Computed values

| Crystal | Symmetry | System | Functional | Remark | E_f [eV atom⁻¹] | expt. |
|---|---|---|---|---|---|---|
| ilmenite LiNbO3 | - | - | PBE | doubtful: it includes the strain energy of another functional's geometry | -2.59 | LiNbO3 (rhombohedral, R3c): formation enthalpy -1342 kJ/mol (powder, 298 K, oxide melt solution calorimetry with thermochemical cycle) |
| rhombohedral Ba2BiTaO6 | - | - | PBE | - | -2.54 | - |
| monoclinic CoNi2Cu | No. 10 | - | LAK | doubtful: it includes the strain energy of another functional's geometry | 0.12 | - |
| trigonal RuNi3Si2 | No. 164 | - | PET-OMat-S (machine-learned potential) | - | -0.47 | - |
| orthorhombic TiTaMo | No. 74 | - | PET-OMat-S (machine-learned potential) | - | -0.06 | - |
| tetragonal Cu2CdHfO4 | No. 107 | - | r2SCAN | - | -1.38 | - |
| YAH (YAlO3) | - | - | LDA | - | -3.68 | YAlO3 (perovskite, Pnma): formation enthalpy -1813.4 kJ/mol (298 K) |
| TaMoCo6 | P4/mmm | - | PBE | - | -0.13 | - |
| orthorhombic BiF3 | - | - | r2SCAN+D3(BJ) | doubtful: it includes the strain energy of another functional's geometry | -2.66 | formation enthalpy -899.6 kJ/mol (solution calorimetry) |
| trigonal TaNb4CN4 | No. 156 | - | PBE | - | -1.00 | - |
| monoclinic Hf2Ti3MoN6 | No. 8 | - | PBEsol | - | -1.64 | - |
| orthorhombic RuPd2Pt3Si3 | No. 38 | - | PBEsol | - | -0.65 | - |
| orthorhombic TiAlB4 | No. 47 | - | RPBE | doubtful: it includes the strain energy of another functional's geometry | -0.52 | - |
| rhombohedral BiInS3 | No. 161 | - | r2SCAN | doubtful: it includes the strain energy of another functional's geometry | -0.58 | - |
| rhombohedral CaTi4Se8 | No. 166 | - | MACE-MPA-0 (machine-learned potential) | - | -1.29 | - |
| B2NSb | Cmm2 | - | PBE+D3(BJ) | - | 0.63 | - |
| tetragonal SrPbTi2O6 | No. 123 | - | PBE | - | -2.72 | - |
| NiFe | Pm-3m | - | LDA | - | 0.13 | - |
| rhombohedral CuCrS2 | No. 166 | - | MACE-MPA-0 (machine-learned potential) | - | -0.47 | - |
| Re2S2SeTe | - | 2D sheet | PBE | - | -0.16 | - |
| orthorhombic ZrI5 | No. 63 | - | PBE+D3(BJ) | - | -0.95 | - |
| rhombohedral Co2Ni3Si10 | No. 166 | - | PBE | doubtful: it includes the strain energy of another functional's geometry | -0.41 | - |
| rhombohedral CaCo2TiO6 | No. 155 | - | PBEsol | - | -1.95 | - |
| ZrSi2O6 | C222 | - | MACE-MPA-0 (machine-learned potential) | - | -3.01 | - |
| cubic NiSb | No. 225 | - | PBEsol | - | 0.14 | NiSb (NiAs type, P63/mmc): formation enthalpy -66.2 kJ/mol (298 K) |
| orthorhombic Pb2TiHfO6 | No. 38 | - | MACE-MPA-0 (machine-learned potential) | - | -2.59 | - |
| tetragonal Al5P4As | No. 82 | - | PBEsol | - | -0.55 | - |
| rhombohedral PbMgS2 | No. 160 | - | rev-vdW-DF2 | - | -0.94 | - |
| Al4Se3S | P3m1 | - | PBEsol | doubtful: it includes the strain energy of another functional's geometry | -0.71 | - |
| Zr2CS MAX phase | - | - | SevenNet-0 (machine-learned potential) | - | -1.35 | - |
| monoclinic In2Al3NAs4 | No. 8 | - | PBE+D3(BJ) | - | -0.29 | - |
| monoclinic PtPd2NiSi4 | No. 6 | - | LDA | - | -0.64 | - |